DFT results

- zinc-blende InSb, +2.4% uniaxial deformation along [001]: r2SCAN (remark: without LO-TO splitting) top optical phonon 172 cm⁻¹ [measured: unstrained InSb (zinc blende, F-43m): highest zone-centre phonon = 180 cm⁻¹ (Raman spectroscopy)]